First-principles data

Within DFT (PBEsol), Pt3PdGe2Si2 [Pm, monoclinic] is found to have a formation energy of -0.61 eV per atom.
Within DFT (PBE), Ta4WCN4 [P3m1, trigonal] is found to have a density of electronic states g(E) within roughly 0.2 eV on either side of the Fermi level of 0.212 states/eV per atom.
Within DFT (PBE), Hf2Zr3O10 [I4/mmm, tetragonal] (+0.75% equibiaxial strain in (001)) is found to have a directionally averaged hole effective mass (harmonic mean) of 0.712 m₀, an energy difference ΔE with respect to the unstrained lattice of 2.056 meV/atom and a mean in-plane normal stress in the tension-positive convention of 4.372 GPa.
Zn3SiO5 [P4/nmm, tetragonal] was studied in DFT-LDA, where its calculated bandgap energy equals 1.69 eV.
Within DFT (PBEsol), Si3C [P3m1, trigonal] (6 GPa) is found to have a calculated bandgap energy of 0.00 eV.
Li2H2SeO5 [P21] (-2.4% uniaxial strain along [001], other dimensions held) was studied in MACE-MPA-0 (machine-learned potential), where its energy difference ΔE with respect to the unstrained lattice equals 1.177 meV/atom and its uniaxial stress (+ tensile, − compressive) equals -1.298 GPa.
heazlewoodite-type trinickel diselenide was studied in DFT (PBE), where its mean atomic volume equals 15.3 A^3/atom. When it is measured, the volume is 15.22 Å³/atom (diffraction).
LaAlSe3 [I-4m2] was studied in DFT (PBEsol) (remark: doubtful: the cell is unstable against strain in DFT), where its elastic constant C11 equals 110.0 GPa, its elastic constant C12 equals 47.63 GPa, its elastic constant C13 equals 28.06 GPa, its elastic constant C33 equals 111.9 GPa and its elastic constant C44 equals -11.60 GPa.
Au3Ag3Sn2 [P-6m2, hexagonal] was studied in MACE-MPA-0 (machine-learned potential), where its Hill-averaged shear modulus GH equals 11.82 GPa, its Hill-averaged Young's modulus equals 33.68 GPa, its elastic constant C11 equals 85.94 GPa, its elastic constant C12 equals 67.21 GPa, its elastic constant C13 equals 67.79 GPa and its elastic constant C33 equals 95.68 GPa.
WN (tungsten mononitride) [P63mc, hexagonal] was studied in DFT (PBE), where its unit-cell parameter a equals 2.918 Å, its unit cell dimension c equals 6.459 Å, its crystallographic density Dx equals 13.79 g/cm^3 and its average nearest-neighbour interatomic distance equals 2.005 Å. Measurements on WN (phase not stated) find a density of 15940 kg/m³, or 15.94 g/cm³.
Co5Ag6Cu [P3m1, trigonal] was studied in DFT (PBEsol) (remark: doubtful: it includes the strain energy of another functional's geometry), where its formation energy equals 0.30 eV per atom.
Within r²SCAN+rVV10, Ba2ZrGeO6 [Amm2, orthorhombic] is found to have a directionally averaged hole effective mass (harmonic mean) of 1.519 m₀, a Hill-averaged shear modulus GH of 83.46 GPa, a Hill-averaged Young's modulus of 206.2 GPa, a ν (Hill average) of 0.235 and a longitudinal sound speed in the polycrystalline material of 6.100 km s⁻¹.
PbHgSSe [R3m, rhombohedral] was studied in DFT (PBE), where its electron effective mass m* equals 0.21 m₀.
RbW2O6 [Fm-3m, cubic] (+3% equibiaxial strain in (001)) was studied in DFT (PBEsol), where its mean atomic volume equals 13.7 A^3/atom.
PtCoO2 [R-3m] (at 6 GPa) was studied in DFT (PBEsol), where its mean atomic volume equals 9.9 A^3/atom.
Mg3O2S [P-3m1] was studied in DFT (PBE), where its Hill-averaged shear modulus GH equals 69.25 GPa, its Hill-averaged Young's modulus equals 172.3 GPa, its elastic constant C11 equals 210.2 GPa, its elastic constant C12 equals 73.08 GPa and its elastic constant C13 equals 50.45 GPa.
Within DFT (PBEsol), Heusler Co2MnGa is found to have a density of electronic states g(E) within roughly 0.2 eV on either side of the Fermi level of 0.557 states/eV per atom, a Fermi velocity averaged over the Fermi surface of 1.899 10⁵ m/s, a spin polarisation in the vicinity of the Fermi level of 75.42 %, a Hill-averaged shear modulus GH of 95.56 GPa, a Hill-averaged Young's modulus of 250.4 GPa and an elastic constant C11 of 277.4 GPa.
TiSiO4 (titanium orthosilicate) [C2, monoclinic] was studied in rigid-ion Morse (force field) (remark: without LO-TO splitting), where its highest-frequency Γ mode without LO–TO splitting equals 1066 cm^-1.
Within r2SCAN meta-GGA, AuCuAl2 [P-3m1, trigonal] is found to have a density of electronic states g(E) within roughly 0.2 eV on either side of the Fermi level of 0.362 states/eV per atom and a Fermi velocity averaged over the Fermi surface of 10.20 10⁵ m/s.
CsCl-type ZnGd was studied in DFT-LDA, where its net magnetization equals 3.67 Bohr magnetons per atom. When ZnGd (Pm-3m) is measured, the saturation moment per atom is 3.68 μB (CsCl-type cubic, 5 K, SQUID magnetometry).
CoVC2 [Pnma, orthorhombic] was studied in DFT (PBE), where its formation energy equals 0.24 eV per atom.
Within vdW-DF-cx, Fe2CoNi [Fm-3m] (at 6 GPa) is found to have a net magnetization of 1.94 Bohr magnetons per atom.
Within MACE-MPA-0 (machine-learned potential), SrCaRu2O6 [I-42m, tetragonal] is found to have a mean atomic volume of 12.2 A^3/atom.
Within bond-order (force field), CdZnTe2 [R3m] is found to have a ΔE relative to P-4m2 of 11.37 meV/atom.
Within HSE06@PBE, Ba2HgB2O6 [R-3m, rhombohedral] (12 GPa) is found to have a calculated bandgap energy of 3.62 eV.
Within optB88-vdW, B3 hafnium nitride is found to have a mean atomic volume of 14.7 A^3/atom. As measured, HfN (Fm-3m) has a volume of 11.53 Å³/atom (diffraction).
CsPbCl2Br [P4/mmm] was studied in GW (G0W0@PBE), where its calculated smallest direct gap equals 2.710 eV. Experiment gives CsPbCl2Br (alloy, Pnma) a band gap of 2.88 eV.
Within DFT (PBE), Pb6OTe5 [C2/m, monoclinic] (under biaxial strain of +2.4% in the (001) plane, other dimensions fixed) is found to have an average nearest-neighbour interatomic distance of 2.924 Å, a smallest first-neighbour distance of oxygen of 2.231 Å and a largest O–ligand distance in the first coordination shell of 2.231 Å.
Within PW91, GaAl2 [P-3m1] is found to have a density of electronic states g(E) within roughly 0.2 eV on either side of the Fermi level of 0.390 states/eV per atom and a Fermi velocity averaged over the Fermi surface of 13.68 10⁵ m/s.
B11 ZrAg [P4/nmm, tetragonal] was studied in EAM (force field) (remark: doubtful: it relaxed to a cell whose proportions differ from the given one's by over 8%), where its mean atomic volume equals 20.4 A^3/atom. Experimentally, ZrAg (P4/nmm) has a volume of 19.85 Å³/atom (diffraction).
Within PBE+U, Mn7ZnO12 [R-3, rhombohedral] is found to have a largest local magnetic moment (spin contribution) of 3.960 μB.
CrMoO6 [P4/mmm, tetragonal] was studied in DFT (PBEsol), where its density of electronic states g(E) within roughly 0.2 eV on either side of the Fermi level equals 0.473 states/eV per atom.